With PET-MAD-S 1.6 (machine-learned potential), we obtain for Bi3Sb2Te [P-3m1] a V/N of 32.4 Å^3/atom.

With hybrid DFT (HSE06), we obtain for CsRbLiRhBr6 [P3m1] a V/N of 32.3 Å^3/atom.

With hybrid DFT (HSE06), we obtain for MoP$_{4}$Re$_{2}$Ta [P3m1, No. 156] a V/N of 14.3 Å^3/atom.

Calculations on MoNb$_{5}$ [P4/mmm, No. 123] with DFT (PBEsol) yield a V/N of 17.1 Å^3/atom.

Calculations on Ca$_{2}$N$_{2}$Rh [I4/mmm, No. 139] with DFT (LDA) yield a V/N of 14.9 Å^3/atom.

Calculations on WO2 [R3m] with DFT (LDA) yield a V/N of 10.9 Å^3/atom. In the lab, WO2 (P21/c) shows a volume of 11.09 Å³/atom (diffraction).

With PET-OMat-S (machine-learned potential), we obtain for BaCd$_{2}$S$_{3}$ [Immm, No. 71] a V/N of 25.2 Å^3/atom.

With GFN1-xTB (tight binding), we obtain for Pd$_{7}$Y [Fm$\bar{3}$m, No. 225] a V/N of 16.7 Å^3/atom.

Calculations on BaLaZn$_{4}$ [F$\bar{4}$3m, No. 216] with DFT (PBEsol) yield a V/N of 21.6 Å^3/atom.

Calculations on CGe$_{3}$Si$_{4}$ [P3m1, No. 156] with DFT (PBEsol) yield a V/N of 18.3 Å^3/atom.

Calculations on AlInS$_{3}$ [R3m, No. 160] with PET-OMat-S+D3(BJ) (machine-learned potential) yield a V/N of 21.6 Å^3/atom.

With DFT (PBEsol), we obtain for PbRb$_{2}$Se$_{4}$SnSr [Cm, No. 8] a V/N of 32.9 Å^3/atom.

Calculations on OSc [P6$_{3}$/mmc, No. 194] with LAK yield a V/N of 11.5 Å^3/atom.

Calculations on CaPtZnAl2 [I4mm] with r²SCAN+D3(BJ)-ATM yield a V/N of 18.8 Å^3/atom.

With r²SCAN+rVV10, we obtain for Cl$_{4}$MoOTl [C2, No. 5] (-0.75% equibiaxial strain in (100)) a V/N of 23.4 Å^3/atom.

Calculations on IrRh$_{5}$Si$_{4}$ [C2/m, No. 12] with MACE-MPA-0 (machine-learned potential) yield a V/N of 14.2 Å^3/atom.

With SCAN, we obtain for CrRu$_{2}$Zn [Fm$\bar{3}$m, No. 225] (pressure: 10 GPa) a V/N of 12.3 Å^3/atom.

Calculations on AlInP$_{2}$ [P$\bar{4}$m2, No. 115] (+3% equibiaxial strain in (100)) with DFT (LDA) yield a V/N of 23.3 Å^3/atom.

Calculations on CrPd4 [I4/m] with hybrid DFT (HSE06) (remark: not the ground state) yield a V/N of 15.0 Å^3/atom.

Calculations on Hf3S [R-3c] with DFT (PBEsol) yield a V/N of 20.1 Å^3/atom.

Calculations on Cd$_{2}$MgS$_{6}$Zn$_{3}$ [P1, No. 1] with DFT (r2SCAN) yield a V/N of 21.9 Å^3/atom.

Calculations on Be$_{2}$SSe [P$\bar{4}$m2, No. 115] (+1.6% uniaxial strain parallel to [110]) with DFT (r2SCAN) yield a V/N of 15.9 Å^3/atom.

Calculations on Nb$_{2}$Ni$_{2}$Y [I4/mmm, No. 139] with DFT (PBEsol) yield a V/N of 17.4 Å^3/atom.

Calculations on Ge$_{3}$PbSi$_{3}$Sn [Pm, No. 6] with r²SCAN+SOC yield a V/N of 24.9 Å^3/atom.

With r²SCAN+D3(BJ), we obtain for S$_{2}$Se$_{4}$Ti$_{3}$ [P3m1, No. 156] (-1% equibiaxial strain in (0001)) a V/N of 20.6 Å^3/atom.

Calculations on chalcopyrite P$_{2}$SiZn (-1% uniaxial strain parallel to [110]) with DFT (PBEsol) yield a V/N of 18.6 Å^3/atom.

Calculations on CdTe$_{2}$Zn [P3m1, No. 156] with r²SCAN+D4 yield a V/N of 31.5 Å^3/atom.

With N12, we obtain for Au$_{2}$Ga$_{2}$SeTe$_{3}$ [C2, No. 5] a V/N of 28.4 Å^3/atom.

With vdW-DF3-opt1, we obtain for Si [Ia$\bar{3}$, No. 206] a V/N of 18.3 Å^3/atom. In experiments on it, the volume is 18.26 Å³/atom (diffraction).

Calculations on BIn$_{3}$PSb$_{3}$ [R3m, No. 160] with PET-OMat-S (machine-learned potential) yield a V/N of 29.2 Å^3/atom.

Calculations on NaSe [P6$_{3}$/mmc, No. 194] with DFT (PBEsol) yield a V/N of 24.8 Å^3/atom.

With PET-OMAD-S (machine-learned potential), we obtain for marcasite-type NiSb$_{2}$ a V/N of 20.7 Å^3/atom. Experimentally, it has a volume of 19.00 Å³/atom (diffraction).